CAM-B3LYP gives Cs2Cd3Te4 [Ibam] (on the r2SCAN+rVV10 structure) a calculated least direct gap of 4.91 eV. Measurements on Cs2Cd3Te4 (Ibam) find a band gap of 2.45 eV (direct).
r2SCAN+D4 gives the neodymium nitride NdN [Fm-3m, no. 225] a lattice constant a of 5.144 Å. Experiment gives it a = 5.14 Å (NaCl type).
revPBE+D3 gives Na2ZnGe2S6 [Cc, no. 9] an energy of formation of -0.8 eV per atom.
revPBE+D3 predicts that CaZnOS [P6_3mc, no. 186] has an energy of formation of -1.9 eV per atom.
r2SCAN+rVV10 gives 2-MnP4 [P-1] an energy of formation of -0.4 eV per atom.
r²SCAN predicts that the Fe-Al compound FeAl [Pm-3m, no. 221] (remark: in its own antiferromagnetic order) has a net moment of 0.0 μB per atom.
revTPSS predicts that barite-type BaCrO4 (remark: from a calculation that gave no moduli) has an elastic constant C11 of 86.2 GPa, an elastic constant C12 of 40.8 GPa, an elastic constant C13 of 38.9 GPa, an elastic constant C33 of 103 GPa, an elastic constant C44 of -2.5 GPa and an elastic constant C66 of 15.5 GPa.
B3LYP gives CuB2O4 [I-42d] a calculated band gap of 3.6 eV. Experiment gives it a band gap of 4.0 eV (tetragonal, single crystal, optical absorption).
revTPSS gives the rubidium gold iodide RbAuI3 [C2/m, no. 12] an energy of formation of -0.7 eV per atom.
r²SCAN gives RbClO3 [R3m, no. 160] (remark: the highest polar mode's) a TO phonon at Γ of 945 cm⁻¹.
vdW-DF2 predicts that thiospinel CuV2S4 has a lattice constant a of 10.165 Å. In the lab, it shows a = 9.808 Å (295 K, powder X-ray diffraction).
vdW-DF-cx gives carobbiite (KF) (remark: without LO-TO splitting) a top optical phonon of 180 cm⁻¹. In the lab, KF (Fm-3m) shows a highest zone-centre phonon of 185.8 cm⁻¹.
RPBE gives orthorhombic EuMnO3 a volume of 12 Å³ per atom. When EuMnO3 (Pnma) is measured, the volume is 11.67 Å³/atom (diffraction).
LAK predicts that Mo2N [I41/amd] has a net moment of 0.0 μB per atom.
HSE06+D3 predicts that β-NaFeO2 has a volume of 13 Å³ per atom. When it is measured, the volume is 13.60 Å³/atom (diffraction).
PBE0 gives tetragonal ErPO4 (remark: the highest polar mode's) a TO phonon at Γ of 1079 cm⁻¹.
r2SCAN0 gives scheelite-type CaWO4 an energy of formation of -2.8 eV per atom. In experiments on CaWO4 (I41/a), the formation enthalpy is -381.5 kcal/mol, or -2.757 eV/atom (298 K, hydrogen reduction equilibrium).
r2SCAN+rVV10 gives InGaO3 II a volume of 11 Å³ per atom. When it is measured, the volume is 11.42 Å³/atom (diffraction).
revPBE gives TiFe [Pm-3m] a net moment of 0.0 μB per atom.
B3LYP predicts that rock-salt NbN has a bulk modulus of 314 GPa. When it is measured, the bulk modulus is 348 GPa.
r²SCAN gives YbAgGe [P-62m] a spin moment of Yb of 0.36 μB. When YbAgGe (P-62m) is measured, the ordered moment is 1.62 μB (for Yb, neutron diffraction).
DFT-LDA gives the potassium lead chloride KPb2Cl5 [P2_1/c, no. 14] a bulk modulus of 32 GPa.
DFT-LDA gives CeNiC2 [Amm2] a volume of 12 Å³ per atom.
rev-vdW-DF2 predicts that calcite-type FeBO3 [R-3c] has an energy of formation of -1.9 eV per atom.